Q: What does r2SCAN meta-GGA give for Ac2VTcO6 (R-3)?
A: The E_form is -2.95 eV atom⁻¹.

In the lab, Mo3S4 (R-3) shows a density of 5.2 g/cm³ (X-ray density from lattice parameters).
Q: What does r2SCAN meta-GGA give for Mo3S4 (P63/m) (non-spin-polarized)?
A: The density ρ is 5.36 g/cm^3, the cohesive energy (E_coh) is 4.83 eV atom⁻¹ and the electronic DOS g(EF) is 0.69 per eV per atom.

Task: estimate the r2SCAN meta-GGA result for Ba4Ru3O10 (Cmce).
Answer: volume 14.8 Å^3/atom

Q: What does r2SCAN meta-GGA give for Ti4CrBeTe2 (I4/mcm)?
A: The largest atomic magnetic moment is 2.93 Bohr magnetons, the magnetisation μ0M is 0.00 T, the abs((N_↑ − N_↓)/(N_↑ + N_↓)) at EF is 0.0 % and the energy by which FM order is favored over the best competing order is -192 meV per magnetic atom.

Q: What does HSE06 hybrid DFT give for Cs2LiBiF6 (Fm-3m)?
A: The calculated energy gap is 6.27 eV.

Task: estimate the r2SCAN+U+rVV10 result for V2O2(SO4)3 (C2).
Answer: density ρ 2.83 g/cm^3 and energy above the convex hull of competing phases 3 meV/atom

Task: estimate the r2SCAN+rVV10 result for MoCl2F (C2/m).
Answer: calculated smallest direct band-gap energy Eg,dir 2.22 eV

Task: estimate the r2SCAN meta-GGA result for Rb2GaAlH4 (Pmma).
Answer: magnetization M 0.00 μB/atom

Q: What does r2SCAN meta-GGA give for titanite-type CaAlTaO5?
A: The magnetization M is 0.00 μB/atom.

Q: What does r2SCAN meta-GGA give for UPt2Sn2 (P4/nmm)?
A: The largest atomic magnetic moment is 2.75 Bohr magnetons, the magnetisation μ0M is 0.00 T, the abs((N_↑ − N_↓)/(N_↑ + N_↓)) at EF is 0.0 % and the energy by which FM order is favored over the best competing order is -41 meV per magnetic atom.

Q: What does r2SCAN+rVV10 give for LiMoN2 (R3m) (remark: the magnetic order is undecided)?
A: The magnetization M is 0.07 μB/atom.

Q: What does rev-vdW-DF2 give for HSi2O3Br (R3)?
A: The calculated Eg (freestanding monolayer) is 5.64 eV.

Q: What does r2SCAN+rVV10 give for K2SnO2F2 (I4/mmm)?
A: The volume is 15.4 Å^3/atom.

Experimentally, CuWO4 (triclinic cuproscheelite, P-1) has an ordered moment of 0.67 μB (for Cu).
Q: What does r2SCAN meta-GGA give for monoclinic wolframite-type CuWO4?
A: The largest atomic magnetic moment is 0.68 Bohr magnetons, the magnetisation μ0M is 0.00 T and the energy by which FM order is favored over the best competing order is -15 meV per magnetic atom.

Task: estimate the GGA-PBE result for ScNiBe2 (R-3m).
Answer: magnetization M 0.00 μB/atom

Task: estimate the r2SCAN meta-GGA result for Re4CoSi (110) (I422) (non-spin-polarized).
Answer: γ_surf 3.13 J m⁻²

Task: estimate the r2SCAN meta-GGA result for Sc3IrC4 (Immm).
Answer: modulus of rigidity 125 GPa and elastic modulus 310 GPa

Task: estimate the HSE06 hybrid DFT result for MnF2 (Pa-3).
Answer: lowering of the HSE06 energy gap when all spins are set parallel 0.52 eV and HSE06 electronic gap with all magnetic moments aligned parallel 4.14 eV

Task: estimate the r2SCAN meta-GGA result for NaCaBi (F-43m).
Answer: magnetization M 0.00 μB/atom

Task: estimate the r2SCAN meta-GGA result for ThU3N4 (P4/mmm).
Answer: largest atomic magnetic moment 1.61 Bohr magnetons, magnetisation μ0M 0.00 T, abs((N_↑ − N_↓)/(N_↑ + N_↓)) at EF 0.0 % and energy by which FM order is favored over the best competing order -6 meV per magnetic atom

Q: What does GGA-PBE give for Sc3AlO6 (Cmc21)?
A: The E_form is -3.33 eV atom⁻¹.

Q: What does r2SCAN meta-GGA give for Rb6K3Rh2O9 (P1)?
A: The E_form is -1.21 eV atom⁻¹.

Q: What does r2SCAN+rVV10 give for LaBi2Te2F2 (R-3m)?
A: The E_form is -2.05 eV atom⁻¹.

Q: What does r2SCAN meta-GGA give for KNaSe (Pnma)?
A: The E_form is -1.31 eV atom⁻¹.